Ca<sub>2</sub>RuSi<sub>2</sub> in C2/m, Ga incorporated on the Si sublattice (3-fold site), 1 in every 12 substituted by r2SCAN -> lattice constant a 10.86 Å, lattice constant b 4.321 Å, lattice constant c 10.34 Å, mean distance from the doped site to its 3 nearest neighbours 2.506 Å, change in volume per atom 0.804 %
Np2NSb in R-3m, C substituting for N, 14.3% C by PBEsol -> lattice constant a 3.312 Å, lattice constant c 24.11 Å, mean distance from the doped site to its 6 nearest neighbours 2.398 Å, change in volume per atom -0.248 %
MgCu<sub>6</sub>Al in P-6m2 by r2SCAN -> lattice constant a 5.205 Å, lattice constant c 4.243 Å
NaAuS<sub>2</sub>O<sub>8</sub> in P2<sub>1</sub>/c by HSE06 -> lattice constant a 4.732 Å, lattice constant b 8.645 Å, lattice constant c 9.296 Å; vs experimental value: a = 4.691, b = 8.459 Å (single crystal, single-crystal structure determination in P21/n, on the paper's own axes)
cubic Hf3N4 in I-43d, Mo substituting for Hf, 1 in 12 by r2SCAN -> lattice constant a 6.678 Å, mean distance from the doped site to its 8 nearest neighbours 2.286 Å, change in volume per atom -1.298 %
FeAu<sub>4</sub> in I4/mmm by r2SCAN -> lattice constant a 2.874 Å, lattice constant c 20.10 Å, density 16.88 g/cm³, mean distance to the nearest neighbour 2.786 Å, shortest distance between two atoms 2.727 Å
Fe<sub>2</sub>CoPt<sub>3</sub> in P4/mmm by r2SCAN -> lattice constant a 2.706 Å, lattice constant c 22.46 Å
Ti<sub>5</sub>Ru<sub>4</sub>Ga in P4/mmm, Sn incorporated on the Ga sublattice, 1 in every 4 substituted by r2SCAN -> lattice constant a 3.082 Å, lattice constant c 15.57 Å, mean distance from the doped site to its 14 nearest neighbours 2.947 Å, change in volume per atom 1.257 %
Mg<sub>4</sub>Pt<sub>2</sub>PdAu in R-3m by r2SCAN -> lattice constant a 4.490 Å, lattice constant c 22.00 Å
keatite (silica) in P4<sub>3</sub>2<sub>1</sub>2, Se incorporated on the O sublattice (site 1 of 3), 1 in every 24 substituted by HSE06 -> lattice constant a 7.497 Å, lattice constant c 9.182 Å, mean distance from the doped site to its 2 nearest neighbours 2.234 Å, change in volume per atom 0.915 %
Ti<sub>2</sub>CSi MAX phase by r2SCAN -> lattice constant a 3.048 Å, lattice constant c 12.79 Å; vs experimental value: a = 3.047, c = 12.804 Å (powder XRD)
Al<sub>5</sub>AsSe<sub>4</sub> in Immm by PBEsol -> lattice constant a 3.776 Å, lattice constant b 5.351 Å, lattice constant c 19.03 Å, density 4.540 g/cm³, mean distance to the nearest neighbour 2.645 Å, mean distance from Se to its 6 nearest neighbours 2.695 Å
Al<sub>6</sub>PAsSb<sub>4</sub> in P1, Pb incorporated on the Al sublattice (site 6 of 6), 1 in every 24 substituted by r2SCAN -> lattice constant a 4.258 Å, lattice constant b 8.499 Å, lattice constant c 9.469 Å, mean distance from the doped site to its 4 nearest neighbours 2.836 Å, change in volume per atom 1.704 %
Y<sub>2</sub>Sc<sub>4</sub>AlN<sub>7</sub> in R-3m by r2SCAN -> lattice constant a 3.227 Å, lattice constant c 55.18 Å
Si5C in P-3m1, B substituting for C, 1 in 6 by r2SCAN -> lattice constant a 3.595 Å, lattice constant c 18.03 Å, mean distance from the doped site to its 4 nearest neighbours 2.134 Å, change in volume per atom 0.422 %
Ti4Co7Ge6 in Im-3m, In substituting for Ge, 1 in 12 by r2SCAN -> lattice constant a 7.629 Å, mean distance from the doped site to its 5 nearest neighbours 2.541 Å, change in volume per atom 1.520 %
VCuAl in P4/nmm by r2SCAN -> lattice constant a 3.067 Å, lattice constant c 8.435 Å, density 5.923 g/cm³, mean distance to the nearest neighbour 2.507 Å, shortest distance between two atoms 2.435 Å
Ca3PdAl3Ge2 in P-62m by r2SCAN -> lattice constant a 6.964 Å, lattice constant c 4.370 Å, density 4.097 g/cm³, mean distance to the nearest neighbour 2.803 Å, shortest distance between two atoms 2.718 Å
tetragonal NaGaTe2 in No. 122 by r2SCAN -> lattice constant a 7.151 Å, lattice constant c 10.55 Å
Ba<sub>2</sub>Ag<sub>2</sub>SeTeF<sub>2</sub> in P4mm, S incorporated on the Se sublattice, 1 in every 4 substituted by r2SCAN -> lattice constant a 4.435 Å, lattice constant c 9.609 Å, mean distance from the doped site to its 4 nearest neighbours 2.721 Å, change in volume per atom -0.673 %
ZrTiMoCu in F-43m, Mg incorporated on the Ti sublattice, 1 in every 8 substituted by r2SCAN -> lattice constant a 6.409 Å, mean distance from the doped site to its 8 nearest neighbours 2.834 Å, change in volume per atom 0.214 %
Sr<sub>2</sub>MgAu<sub>4</sub>Ge<sub>3</sub> in C222 by r2SCAN -> lattice constant a 6.304 Å, lattice constant b 6.311 Å, lattice constant c 10.93 Å
Ta<sub>3</sub>Nb<sub>4</sub>N<sub>7</sub> in P3m1, Bi incorporated on the Ta sublattice (site 3 of 3), x_Bi = 16.7% by r2SCAN -> lattice constant a 2.971 Å, lattice constant c 20.52 Å, mean distance from the doped site to its 6 nearest neighbours 2.678 Å, change in volume per atom 3.518 %
La<sub>2</sub>AuZn<sub>4</sub>Al<sub>3</sub> in P-4m2, Si incorporated on the Al sublattice (5-fold site), 1 in every 12 substituted by r2SCAN -> lattice constant a 4.330 Å, lattice constant c 10.65 Å, mean distance from the doped site to its 5 nearest neighbours 2.521 Å, change in volume per atom -0.521 %